Calculated properties

[DFT-HSE06] silver antimonate (space group C2/m, No. 12), neutral H interstitial defect (H_i), supercell size: 30 atoms: computed widest DOS gap near the Fermi level EF = 1.382 eV, computed occupied-unoccupied gap = 0.000 eV [experimental value: undoped AgSbO3 (phase not stated): band gap 2.3 eV]
[DFT-HSE06] Rb2CdSe2O6 (space group R-3m, No. 166), O-site As (AsO), sublattice concentration 1/24: computed widest DOS gap near the Fermi level EF = 2.068 eV, computed occupied-unoccupied gap = 1.706 eV, total magnetization of the cell = 1 μ_B, highest spin magnetic moment among all atomic sites = 0.418 μ_B [experimental value: undoped Rb2CdSe2O6 (R-3m): band gap 4.75 eV (powder, UV-vis diffuse reflectance)]
[DFT-HSE06] MgCdO2 (space group Pmmn, No. 59): computed widest DOS gap near the Fermi level EF = 2.562 eV, computed occupied-unoccupied gap = 2.562 eV
[HISS] YRhH6 (space group R-3m, No. 166): computed widest DOS gap near the Fermi level EF = 2.394 eV, computed occupied-unoccupied gap = 2.394 eV
[HSE12] Rb2CaZn2S4 (space group C2/m, No. 12): computed widest DOS gap near the Fermi level EF = 3.901 eV, computed occupied-unoccupied gap = 3.901 eV
[DFT-HSE06] CdHg3S3Se (space group R3m, No. 160), Hg-site Bi (BiHg) (next to 1 S and 3 Se), sublattice concentration 1/12: computed widest DOS gap near the Fermi level EF = 0.522 eV, computed occupied-unoccupied gap = 0.000 eV
[r2SCAN+rVV10] ferroelectric orthorhombic hafnia: computed widest DOS gap near the Fermi level EF = 4.877 eV, computed occupied-unoccupied gap = 4.877 eV [experimental value: HfO2 (phase not stated): band gap 5.78 eV]
[DFT-HSE06] AgBiSnS4 (space group Imma, No. 74): computed widest DOS gap near the Fermi level EF = 0.842 eV, computed occupied-unoccupied gap = 0.842 eV
[DD-r2SCANH] MgPb2Se3 (space group P-3m1, No. 164), neutral vacancy on the Se sublattice (VSe) (site 3 of 4), supercell size: 48 atoms: computed widest DOS gap near the Fermi level EF = 0.694 eV, computed occupied-unoccupied gap = 0.694 eV
[DFT-HSE06] CaPbTi2O6 (space group Amm2, No. 38), neutral interstitial O (O_i), supercell size: 40 atoms: computed widest DOS gap near the Fermi level EF = 3.530 eV, computed occupied-unoccupied gap = 3.530 eV
[r2SCAN0] In6GaAs5Sb2 (space group Cm, No. 8), neutral antisite As on the In sublattice (AsIn) (site 5 of 6), supercell size: 42 atoms: computed widest DOS gap near the Fermi level EF = 0.306 eV, computed occupied-unoccupied gap = 0.306 eV
[DFT-HSE06] petedunnite (CaZnSi2O6), Si-site Sb (SbSi), sublattice concentration 1/8: computed widest DOS gap near the Fermi level EF = 2.303 eV, computed occupied-unoccupied gap = 1.636 eV, total magnetization of the cell = 1 μ_B, highest spin magnetic moment among all atomic sites = 0.193 μ_B
[DFT-r2SCAN] triclinic CaGe2O5, Ca-site Pt (PtCa), sublattice concentration 1/4 (remark: doubtful): computed widest DOS gap near the Fermi level EF = 1.363 eV, computed occupied-unoccupied gap = 1.363 eV
[DFT-HSE06] chalcopyrite AGSe, Ga-site Re (ReGa), sublattice concentration 1/8: computed widest DOS gap near the Fermi level EF = 0.617 eV, computed occupied-unoccupied gap = 0.597 eV [experimental value: undoped AgGaSe2 (I-42d): band gap 1.7 eV (optical absorption edge)]
[DFT-HSE06] In5Al2P7 (space group P1, No. 1): computed widest DOS gap near the Fermi level EF = 2.031 eV, computed occupied-unoccupied gap = 2.031 eV
[DD-r2SCANH] RbK3Au2P2 (space group Pm, No. 6): computed widest DOS gap near the Fermi level EF = 1.964 eV, computed occupied-unoccupied gap = 1.964 eV
[vdW-DF] LiScPdSn (space group F-43m, No. 216), Sn-site Pb (PbSn), sublattice concentration 1/8: computed widest DOS gap near the Fermi level EF = 0.366 eV, computed occupied-unoccupied gap = 0.366 eV
[GW (G0W0@PBEsol)] Rb3BAs2 (space group C2/c, No. 15) (remark: doubtful: differences from other cells or methods may come from unequal k-meshes, smearings or other settings): computed widest DOS gap near the Fermi level EF = 2.354 eV, computed occupied-unoccupied gap = 2.354 eV
[mBJ] aluminum antimonide: computed widest DOS gap near the Fermi level EF = 1.770 eV, computed occupied-unoccupied gap = 1.770 eV [experimental value: band gap 1.6 eV]
[DFT-PBEsol] InGa5Al2As8 (space group R3m, No. 160), neutral vacancy on the As sublattice (VAs) (site 5 of 8), supercell size: 48 atoms (remark: doubtful: the moment doesn't fit the electron count, so bands are partly filled on this k-mesh): computed widest DOS gap near the Fermi level EF = 0.322 eV, computed occupied-unoccupied gap = 0.000 eV
[DD-r2SCANH] zirconium trisulfide (space group P2_1/m, No. 11), Zr-site Cd (CdZr), sublattice concentration 1/8: computed widest DOS gap near the Fermi level EF = 1.331 eV [experimental value: undoped ZrS3 (monoclinic, P21/m): optical gap 2.17 eV (single crystal, optical transmission)]
[HISS] W2Se3Te (space group Pmm2, No. 25): computed widest DOS gap near the Fermi level EF = 1.307 eV, computed occupied-unoccupied gap = 1.307 eV
[DFT-r2SCAN] sodium trithiocarbonate (space group C2/c, No. 15), Na-site Mg (MgNa), sublattice concentration 1/12: computed widest DOS gap near the Fermi level EF = 1.467 eV, computed occupied-unoccupied gap = 0.000 eV
[r2SCAN+rVV10] Sr4FeSbO8 (space group Cmmm, No. 65), O-site As (AsO) (next to 1 Fe), sublattice concentration 1/16 (remark: not the ground state): computed widest DOS gap near the Fermi level EF = 0.857 eV, computed occupied-unoccupied gap = 0.857 eV
[DD-r2SCANH] MgZn3Si2O8 (space group Imm2, No. 44), neutral vacancy on the O sublattice (VO) (next to 1 Si and 3 Zn), supercell size: 28 atoms: computed widest DOS gap near the Fermi level EF = 3.460 eV, computed occupied-unoccupied gap = 3.460 eV
[optB88-vdW] Sn7ZnO8 (space group Amm2, No. 38), neutral vacancy on the Sn sublattice (VSn) (site 5 of 5), supercell size: 32 atoms: computed widest DOS gap near the Fermi level EF = 1.060 eV, computed occupied-unoccupied gap = 0.000 eV
[DFT-PBEsol] post-perovskite MgGeO3 (space group Cmcm), S substituting for O (4-fold site), 1 in 18: computed widest DOS gap near the Fermi level EF = 1.169 eV, computed occupied-unoccupied gap = 1.169 eV [experimental value: undoped MgGeO3 (Pbca): optical gap 5.68 eV (polycrystal, 295 K, diffuse reflectance)]
[DFT-HSE06] BaSn2O3 (space group Pca2_1, No. 29), O-site P (PO) (site 2 of 3), sublattice concentration 1/12 (remark: doubtful: a missing or small moment may come from starting with too little spin, or none): computed widest DOS gap near the Fermi level EF = 1.206 eV, computed occupied-unoccupied gap = 0.000 eV
[DFT-HSE06] Na2LaBiTe4 (space group P2/m, No. 10), neutral interstitial Bi (Bi_i), supercell size: 32 atoms (remark: doubtful): computed widest DOS gap near the Fermi level EF = 0.371 eV
[rVV10] WSeTe (space group Pmmn, No. 59), Se-site Bi (BiSe), sublattice concentration 1/8: computed widest DOS gap near the Fermi level EF = 0.397 eV, computed occupied-unoccupied gap = 0.000 eV
[vdW-DF-C09] Sn3GeS4Se4, two-dimensional (2D) nanosheet: computed widest DOS gap near the Fermi level EF = 0.633 eV, computed occupied-unoccupied gap = 0.633 eV
[PBEsol+U] calcium metavanadate (space group C2/m, No. 12), vanadium-site Ir (Ir_V), sublattice concentration 1/6: computed widest DOS gap near the Fermi level EF = 1.532 eV, computed occupied-unoccupied gap = 0.654 eV